Simulation summary

MACE-MPA-0 (machine-learned potential) run on Pb3ZrTi2O9 (P4mm), neutral V(O) (site 1 of 6), 30-atom simulation cell, with respect to the elemental phases finished: formation energy = 5.4 eV
PBE+D3(BJ) run on P4S3Se3 (Cm), neutral V(S) (3-fold site), calculated in a cell of 30 atoms finished: mean outward shift of the defect site's first shell of neighbours = 0.009 Å, largest shift of a host atom = 0.134 Å
PBE run on stetindite (cerium(IV) silicate) finished: static dielectric constant = 24
rev-vdW-DF2 run on CuFeCl4 (C2/m), ultrathin sheet, thickness of 2 layers finished: work function = 6.4 eV
HSEsol run on Mg2CdHg2S5(100) surface (I-4m2), 6.1 Å thick film (remark: doubtful: the cells may differ in a second way, such as a distortion that only some of them made, so their differences needn't come from the stated change) finished: electron affinity = 3.9 eV
r2SCAN+rVV10 run on InGa3Se4, Ge(In) in a sheet, 1-in-4 replacement (remark: doubtful: it includes the strain energy of another functional's geometry) finished: substitution energy = 1.8 eV
PBEsol run on SrCu2O3 (Cmmm) finished: density of states within about 0.2 eV of the Fermi level = 0.305 states/eV per atom
r²SCAN run on zinc-blende aluminum antimonide(110) surface, 10.9 Å thick film finished: surface energy = 0.7 J/m2
MACE-MPA-0 (machine-learned potential) run on Sn2GeSiO8 (P2/m) finished: elastic Debye temperature = 650.8 K
PBE0 run on BiSb3Te6 (Cm) finished: computed widest gap near the Fermi level = 0.841 eV, computed gap between filled and empty levels = 0.841 eV [measured: BiSb3Te6 (alloy, R-3m): band gap = 0.17 eV (FTIR absorption edge)]
r2SCAN+rVV10 run on BaAl4 (I4/mmm), Si(Al) (4-fold site), 3.12% Si substitution finished: density of states within about 0.4 eV of the Fermi level = 0.259 states/eV per atom
PBE+D3(BJ) run on W4Se7Te (P3m1), neutral V(Se) (site 2 of 7), 36-atom simulation cell, with respect to the elemental phases finished: formation energy = 3.1 eV